HSE06 gives Pd2MnNiO4 in C2/m (on the lattice of Pd2CoNiO4) a maximum site-projected spin moment of 2.753 Bohr magnetons. r2SCAN gives Mn2Fe2V2O9 in No. 165 a maximum site-projected spin moment of 4.410 Bohr magnetons. PBEsol predicts that H2CoO2 in No. 8 (in the H2CdO2 lattice) has a maximum site-projected spin moment of 2.546 Bohr magnetons. PBE gives CdCuCl4 in No. 82 a maximum site-projected spin moment of 0.459 Bohr magnetons. r2SCAN gives MnO2 (manganese dioxide) in No. 102 a maximum site-projected spin moment of 2.700 Bohr magnetons. Experiment gives MnO2 (P42/mnm) an ordered moment of 2.34 μB (for Mn). PBE+U gives Eu3MnFeC6 in P63/m a maximum site-projected spin moment of 6.700 Bohr magnetons. r2SCAN+rVV10 predicts that VFeP2S6 in No. 5 (under biaxial strain of +2% in the (001) plane, other dimensions fixed) has a maximum site-projected spin moment of 3.328 Bohr magnetons. PBEsol+U predicts that colquiriite-type LiCaCrF6 (shear strain of +6.75% between the [1-100] and [0001] directions) has a maximum site-projected spin moment of 2.768 Bohr magnetons. LDA gives MnTi2SnO6 in R3 a maximum site-projected spin moment of 4.686 Bohr magnetons. PBE predicts that Cr3MnSi4 in No. 146 (under biaxial strain of +1.6% in the (0001) plane, other dimensions fixed) (remark: doubtful) has a maximum site-projected spin moment of 1.227 Bohr magnetons. RPBE predicts that La2FeAlO6 in C2/m has a maximum site-projected spin moment of 4.042 Bohr magnetons. r2SCAN gives A-gadolinium oxide a maximum site-projected spin moment of 6.751 Bohr magnetons. PBEsol gives Li2CrF6 in No. 136 (+1% strain along [001], no Poisson relaxation) a maximum site-projected spin moment of 1.919 Bohr magnetons, a strain energy of -0.005 meV atom⁻¹ and a uniaxial stress (tension positive) of 1.005 GPa. r2SCAN gives FePtGe2 in No. 4 (-2.4% biaxial strain parallel to (001)) a maximum site-projected spin moment of 2.358 Bohr magnetons. PBE predicts that Li4CoF7 in No. 216 (+0.75% biaxial strain parallel to (001)) (remark: doubtful) has a maximum site-projected spin moment of 3.126 Bohr magnetons. r2SCAN gives Cu2MnSnO4 in No. 121 a maximum site-projected spin moment of 4.375 Bohr magnetons. PBE gives ScNiSi3 in No. 65 a maximum site-projected spin moment of 0.000 Bohr magnetons. PBE+U predicts that SrVGe3O9 in No. 188 has a maximum site-projected spin moment of 1.010 Bohr magnetons. PBEsol predicts that Ba2MnMoO6 in No. 225 (+1.5% biaxial strain parallel to (001)) has a maximum site-projected spin moment of 3.594 Bohr magnetons and an average in-plane normal stress (+ tensile, − compressive) of 0.943 GPa. Experiment gives unstrained Ba2MnMoO6 (cubic rock-salt-ordered double perovskite, Fm-3m) an ordered moment of 4.04 μB (powder, for Mn, neutron diffraction). HSEsol predicts that Ba2Mn3As2O2 in No. 139 (remark: not the ground state) has a maximum site-projected spin moment of 3.516 Bohr magnetons. r2SCAN gives NdGeSi in No. 74 (-1.5% biaxial strain parallel to (001)) a maximum site-projected spin moment of 2.914 Bohr magnetons. HSEsol predicts that HfVTe4 in No. 10 has a maximum site-projected spin moment of 1.876 Bohr magnetons. PBE gives pyrophanite (manganese titanate) (under biaxial strain of -4.5% in the (0001) plane, other dimensions fixed) a maximum site-projected spin moment of 3.603 Bohr magnetons. As measured, unstrained MnTiO3 (R-3) has an ordered moment of 4.6 μB (for Mn, neutron diffraction). PBEsol gives MgNi3O4 in No. 166 (-1.2% biaxial strain parallel to (11-20)) a maximum site-projected spin moment of 1.242 Bohr magnetons, a strain energy of 2.847 meV atom⁻¹ and an average in-plane normal stress (+ tensile, − compressive) of -4.264 GPa. PBE predicts that YVO3 in Pm-3m (remark: doubtful) has a maximum site-projected spin moment of 0.383 Bohr magnetons. In the lab, YVO3 (low-temperature perovskite phase (below 75 K), Pnma) shows an ordered moment of 1.72 μB (single crystal, for V, neutron diffraction magnetic refinement). r2SCAN predicts that CoCaCr4O8 in No. 216 (remark: not the ground state) has a maximum site-projected spin moment of 2.921 Bohr magnetons. LAK gives Pb2FeNbO6 in No. 25 (spin-polarized, FM) a maximum site-projected spin moment of 4.162 Bohr magnetons. Measurements on PbFe0.5Nb0.5O3 (alloy, rhombohedral perovskite, R3) find an ordered moment of 0.8 μB (polycrystal, for Fe, 77 K, neutron diffraction). WC predicts that EuSrAsI in No. 160 (shear strain of +2.25% between the [1-100] and [0001] directions) has a maximum site-projected spin moment of 6.790 Bohr magnetons. r2SCAN+rVV10 predicts that Cr2Te3 (chromium(III) telluride) in No. 148 has a maximum site-projected spin moment of 3.016 Bohr magnetons. In experiments on Cr2Te3 (P-31c), the ordered moment is 2.78 μB (for Cr, the largest of three Cr sites, by neutron scattering, on a single crystal). PBE gives Mg3Mn6Ge5 in No. 176 a maximum site-projected spin moment of 3.020 Bohr magnetons. LDA gives Mn6SnBi in No. 187 (-3% biaxial strain parallel to (11-20)) a maximum site-projected spin moment of 2.019 Bohr magnetons. r2SCAN gives Cs2Li3FeO4 in No. 72 a maximum site-projected spin moment of 3.900 Bohr magnetons.